Calculated properties

Ba6Al4(B6O13)(B6O14)(BO3)2 (space group P-1, triclinic) by r²SCANh => atomic volume 12.5 Å³/atom [experimental value: volume 12.44 Å³/atom (290 K, diffraction)]
TlSe-type thallium indium telluride by HSE06+D3 => atomic volume 30.7 Å³/atom [experimental value: volume 32.28 Å³/atom (diffraction)]
Ruddlesden–Popper Sr3Ti2O7 by r²SCAN+D4 => atomic volume 12.8 Å³/atom [experimental value: volume 12.92 Å³/atom (diffraction)]
Cd4As2I3 (space group Pa-3, cubic) by r²SCAN+rVV10 => atomic volume 30.6 Å³/atom [experimental value: volume 30.46 Å³/atom (diffraction)]
Tl2Cu2SnS4 (space group Ibam, orthorhombic) by GGA-PBE => atomic volume 23.8 Å³/atom [experimental value: volume 22.58 Å³/atom (175 K, diffraction)]
α-WB (space group I41/amd) by revPBE+D3 => atomic volume 10.1 Å³/atom [experimental value: volume 10.27 Å³/atom (diffraction)]
cubic lutetium(III) oxide by r²SCANh => atomic volume 13.9 Å³/atom [experimental value: volume 14.04 Å³/atom (diffraction)]
orthorhombic lithium tetrahydroborate by PET-OMat (a learned potential that was trained on PBE), at its own relaxed structure and not DFT's => atomic volume 8.8 Å³/atom
chalcopyrite copper gallium ditelluride (space group I-42d, tetragonal) by revPBE => atomic volume 29.0 Å³/atom
orthorhombic lanthanum rhodium oxide by r²SCAN+D3 => atomic volume 12.4 Å³/atom [experimental value: volume 12.43 Å³/atom (294 K, diffraction)]
Li2In2GeSe6 (space group Cc, monoclinic) by r²SCAN+D4 => atomic volume 26.0 Å³/atom [experimental value: volume 25.68 Å³/atom (296 K, diffraction)]
α-samarium metal by LAK => atomic volume 37.1 Å³/atom [experimental value: volume 33.12 Å³/atom (diffraction)]
Hg3AsS4Br (space group P63mc, hexagonal) by vdW-DF2 => atomic volume 29.0 Å³/atom
anglesite (lead sulphate) by PBE0 => atomic volume 13.8 Å³/atom
europium(II) oxide (space group Fm-3m, cubic) by GGA-PBE => atomic volume 16.2 Å³/atom [experimental value: volume 17.01 Å³/atom (diffraction)]
TmZn (space group Pm-3m, cubic) by HSEsol => atomic volume 21.1 Å³/atom [experimental value: volume 21.70 Å³/atom (diffraction)]
Re2P (space group Pnma) by HSEsol => atomic volume 13.2 Å³/atom [experimental value: volume 13.62 Å³/atom (diffraction)]
cubanite (CuFe2S3) by vdW-DF3-opt2 => atomic volume 17.4 Å³/atom [experimental value: volume 18.59 Å³/atom (diffraction)]
filled skutterudite CeFe4P12 by revPBE+D3 => atomic volume 13.1 Å³/atom
K2CuIn3Se6 (space group C2/c, monoclinic) by revPBE => atomic volume 32.2 Å³/atom [experimental value: volume 28.88 Å³/atom (293 K, diffraction)]
Ba3Ta2Se9 (space group P21/c, monoclinic) by r²SCAN+D3 => atomic volume 28.5 Å³/atom [experimental value: volume 28.37 Å³/atom (273 K, diffraction)]
NaIn(TeO3)2 (space group Pbca, orthorhombic) by revTPSS => atomic volume 15.1 Å³/atom [experimental value: volume 14.96 Å³/atom (298 K, diffraction)]
potassium metaborate (space group R-3c, rhombohedral) by PET-OMATPES (a learned potential that was trained on r²SCAN), at its own relaxed structure and not DFT's => atomic volume 14.1 Å³/atom [experimental value: volume 14.37 Å³/atom (diffraction)]
pyrite-type rhodium diselenide by rev-vdW-DF2 => atomic volume 18.5 Å³/atom [experimental value: volume 17.84 Å³/atom (diffraction)]